Computed values

Crystal; Space group; System; Functional; Remark; Result; lab value
Al2InP2As; I-4m2; -; PBEsol; -; bulk modulus K 75 GPa; -
(11-20)-oriented AlB2-type TaB2 surface; P6/mmm; 4.6-Å-thick slab; PBEsol; -; density of electronic states g(E) within roughly 0.2 eV on either side of the Fermi level 0.365 states/eV per atom; -
TaTiO4; P21/c; -; PBEsol; -; bulk modulus K 223 GPa; -
(101)-oriented PdIr4Nb5 surface; P4/mmm; 8.4-Å-thick slab; r2SCAN+SOC; doubtful: it includes the strain energy of another functional's geometry; E_surf 2.8 J/m2; -
La8Ge3Se5; R-3m; substitutional phosphorus on the selenium site (site 1 of 3), site fraction 1/10; r²SCAN; -; density of electronic states g(E) within roughly 0.4 eV on either side of the Fermi level 0.260 states/eV per atom; -
SnIrRuTi; I-4m2; substitutional aluminum on the tin site, site fraction 1/8; r2SCAN+SOC; doubtful: it includes the strain energy of another functional's geometry; substitution energy -1.5 eV; -
CuPt2Mo; P4/mmm; -; PBEsol; -; density of electronic states g(E) within roughly 0.4 eV on either side of the Fermi level 0.585 states/eV per atom; -
AgAuYCa; F-43m; -; HSE06; -; computed E_gap 0.0 eV; -
rhombohedral LaGaO3; R-3c; V substituting for Ga, 1 in 8; HSE06; doubtful; computed largest Eg near the Fermi energy 3.083 eV; undoped LaGaO3 (orthorhombic perovskite, Pnma): band gap = 4.4 eV
GaNaCs2F6; R-3m; substitutional mercury on the sodium site, site fraction 1/4; r²SCAN; -; "total magnetic moment per cell 1 Bohr magnetons; maximum spin magnetic moment on a single atom 0.357 Bohr magnetons"; -
W3Fe; Fm-3m; -; r²SCAN; -; cell parameter a 6.217 Å; -
Ca5Mg; P4/mmm; (110) surface, 11.1 Å film; rMS-RPBEl; doubtful: it includes the strain energy of another functional's geometry; E_surf 0.5 J/m2; -
Nb5Ru6Pt; Immm; -; PET-OMAD-S (machine-learned potential); -; ΔHf -0.3 eV per atom; -
(11-20)-oriented CuYS2 surface; P3m1; 7.7-Å-thick slab; PBEsol; -; E_surf 0.7 J/m2; -
CaV2O6; C2/m; Ga substituting for V, 1 in 6; HSE06; -; "computed E_LUMO − E_HOMO 2.504 eV; total magnetic moment per cell 2 Bohr magnetons; maximum spin magnetic moment on a single atom 0.843 Bohr magnetons"; -
ordered In0.6Ga0.4P; I-4m2; -; HSE06; -; ΔHf -0.4 eV per atom; -
(100)-oriented MgCaP surface; I4/mmm; 4.1-Å-thick slab; PBEsol; -; computed E_gap 0.4 eV; -
GaIn5P6; C222; neutral phosphorus vacancy (next to 1 Ga and 3 In), simulation box of 24 atoms; SOGGA; doubtful; "total magnetic moment per cell 0.341 Bohr magnetons; maximum spin magnetic moment on a single atom 0.048 Bohr magnetons"; -
Sn3S2Se4; -; two-dimensional crystal; PBEsol; -; electron affinity χ 5.2 eV; -
RaCdSbF; P4/nmm; Se substituting for Sb, 1 in 8; HSE06; doubtful; substitution energy -0.3 eV; -
CdV2Cl6; C2/m; substitutional chromium on the vanadium site, site fraction 1/6; r2SCAN+rVV10; not the ground state; "total magnetic moment per cell 19 Bohr magnetons; maximum spin magnetic moment on a single atom 3.633 Bohr magnetons"; -
Mg4La5Al; P4/mmm; -; r²SCAN; -; ΔHf -0.2 eV per atom; -
SrAcO2I; I4mm; -; r²SCAN; -; "cell parameter a 4.307 Å; length of lattice vector c 13.92 Å; density ρ 6.092 g/cm^3; mean nearest-neighbour distance 2.694 Å; average nearest-neighbor distance around Ac (CN = 4) 2.399 Å"; -
HgZn4S3Se2; Imm2; (100) surface, 5.9 Å film; HSE06; -; computed E_gap 2.6 eV; -
(010)-oriented Ca2SiS4 surface; Fddd; 11.9-Å-thick slab; HSE06; -; ionization energy 6.6 eV; -
CdTl2GeSe4; I-42m; -; DSH; -; "computed largest Eg near the Fermi energy 1.455 eV; computed E_LUMO − E_HOMO 1.455 eV"; band gap = 1.52 eV (polycrystal, 300 K, optical absorption)
VCrTlI6; P312; -; PBEsol; -; ΔHf -0.6 eV per atom; -
La3AgAl3Ge2; P-62m; (10-10) surface, 12.6 Å film; SevenNet-0 (machine-learned potential); -; E_surf 0.8 J/m2; -
In6Ag6Ca; C2/m; neutral interstitial carbon, simulation box of 26 atoms; LDA; -; density of electronic states g(E) within roughly 0.4 eV on either side of the Fermi level 0.330 states/eV per atom; -
Os4Si3Ge; R3; -; HSE06; -; effective mass of electrons 1.45 m0; -
LiMnPO5; P-1; Ge substituting for P, 1 in 4; r2SCAN+rVV10; -; substitution energy 4.2 eV; -
(001)-oriented Au2NiLa surface; Cmcm; 15.0-Å-thick slab; vdW-DF3-opt2; doubtful: it includes the strain energy of another functional's geometry; E_surf 1.4 J/m2; -